formula; symmetry; system; method; remark; result; experiment
Hg2SbZr; I-4m2, tetragonal; -1.6% biaxial strain parallel to (001); PET-MAD-S 1.6 (machine-learned potential); -; V/N 21.8 Å3/atom; -
Co6Ge4Hf; P-6m2, hexagonal; -; PET-OMat-S (machine-learned potential); -; "elastic stiffness constant C44 102.1 GPa; Hill-averaged Poisson ratio 0.301; polycrystalline longitudinal sound velocity 5.517 km/s; isotropic aggregate VS 2.945 km/s; Debye characteristic temperature from elastic data 416.8 K"; -
CdRb2SnTe4; I-42m, tetragonal; -; PBEsol; -; bulk modulus B0 18 GPa; -
Mn2PbS6; P-31m, trigonal; -; r²SCAN; not the ground state; V/N 20.4 Å3/atom; -
Fe6GeMn; P-6m2, hexagonal; -; HSE06; -; "spin polarization ratio near the Fermi energy -47.84 %; maximum site-projected spin moment 4.023 μB"; -
MgZn3C4N8; R-3m; -; PET-MAD-S 1.6 (machine-learned potential); -; "elastic stiffness constant C44 19.44 GPa; Hill-averaged Poisson ratio 0.346"; -
thortveitite-type dizinc pyrophosphate; -; -; HSE06; -; calculated band-gap energy 5.94 eV; -
Ga5Mn2; P4/mbm, tetragonal; +2.4% biaxial strain parallel to (110); PBEsol; -; strain component in the direction normal to (110) -1.154 %; -
AlCTi2 MAX phase; -; -2% [0001] uniaxial strain; HSE06; -; calculated band-gap energy 0.00 eV; unstrained AlCTi2 (MAX phase, P63/mmc): band gap 0 eV (a metal, no gap)
Al5Co6Si; Cmmm, orthorhombic; -; PBEsol; -; bulk modulus B0 199 GPa; -
C22H24Se4; P-1, triclinic; -; r2SCAN+rVV10; doubtful; electron effective mass m* 8.39 m₀; -
AgGaTe4Zn2; I-42m, tetragonal; -; WC; doubtful: it includes the strain energy of another functional's geometry; ΔEf -0.31 eV atom⁻¹; -
AlAsSSe3; P1; -0.8% uniaxial strain along [010]; OFR2; -; "energy difference ΔE with respect to the unstrained lattice 0.128 meV per atom; uniaxial stress (tension positive) -0.121 GPa"; -
FeP4Ru; P2/m, monoclinic; +1% biaxial strain parallel to (001); r²SCAN; doubtful; hole effective mass (harmonic mean over directions) 0.676 m₀; -
KOS2V2; P4/mmm, tetragonal; +1.6% biaxial strain parallel to (001); LDA; doubtful: differences from other cells or methods may come from unequal k-meshes, smearings or other settings; maximum site-projected spin moment 1.883 μB; -
C5FeO5; C2/c, monoclinic; +1% biaxial strain parallel to (001); HISS; -; electron effective mass m* 3.35 m₀; -
HfS8TiVZr; P2/m, monoclinic; -; LDA; -; magnetic moment per atom 0.08 μB/atom; -
Cd2MnPN4; Fmm2; -; HSE06; -; maximum site-projected spin moment 3.611 μB; -
Co2Cr; Cmcm, orthorhombic; -; optB86b-vdW; -; calculated band-gap energy 0.00 eV; -
Hf2Mn2Zn; Immm, orthorhombic; -; SevenNet-l3i5 (machine-learned potential); doubtful: it relaxed to a cell whose proportions differ from the given one's by over 8%; "GH 41.23 GPa; VRH-averaged elastic modulus E 114.4 GPa; Hill-averaged Poisson ratio 0.388; polycrystalline longitudinal sound velocity 4.489 km/s; isotropic aggregate VS 1.922 km/s; Debye characteristic temperature from elastic data 257.5 K"; -
AlAsGa2Sb2; C2221, orthorhombic; -; PET-MAD-S 1.6 (machine-learned potential); without LO-TO splitting; ω_max(Γ) 349 cm^-1; -
MnCo2Pd5; Cmmm; -; SevenNet-0 (machine-learned potential); -; bulk modulus B0 122 GPa; -
Cu2HgS2Se2Sn; P1, triclinic; pressure: 1 GPa; r²SCAN; -; "unit-cell parameter a 6.892 Å; b-axis length 6.937 Å; unit-cell parameter c 7.997 Å; D_calc 6.136 g/cc; average nearest-neighbor distance 2.369 Å; shortest Sn–neighbor distance in the first coordination shell 2.451 Å"; -
fcc argon; Fm-3m, cubic; +1.6% biaxial strain parallel to (111); rVV10; doubtful; hole effective mass (harmonic mean over directions) 2.335 m₀; -
Mo2SSe3; P3m1; -; rev-vdW-DF2; -; ΔEf -0.76 eV atom⁻¹; -
C2H8ClN5O; P-1, triclinic; pressure: 6 GPa; HSE06+BSE; -; "Eb (lowest direct exciton) 1.302 eV; energy of the first bright exciton 4.382 eV; index of refraction at 589 nm (excitons included) 1.871"; -
Al3LaMg4; P4/mmm, tetragonal; with the lattice vectors of Mg4LaGa3; MS1; -; DOS near EF (about ±0.2 eV) 0.355 states/eV per atom; -
F6MoTl; Fm-3m, cubic; -; PBEsol; -; "DOS near EF (about ±0.2 eV) 1.036 states/eV per atom; spin polarization ratio near the Fermi energy 100 %; maximum site-projected spin moment 0.815 μB"; -
Cr3CP; Cmcm; no spin; r²SCAN; -; "DOS near EF (about ±0.4 eV) 0.994 states/eV per atom; ΔE vs. ferromagnetic start 164.3 meV per Cr atom"; -
Heusler AlCo2Ti; -; -; rVV10; -; ΔEf -0.63 eV atom⁻¹; formation enthalpy -220 kJ/mol (powder, 298 K, high-temperature direct synthesis calorimetry)
C2H2Cl4; P21/c, monoclinic; -; rVV10; -; hole effective mass (harmonic mean over directions) 2.944 m₀; -
Au9Ga2Zn; P4/mmm, tetragonal; -; vdW-DF-C09; -; DOS near EF (about ±0.4 eV) 0.359 states/eV per atom; -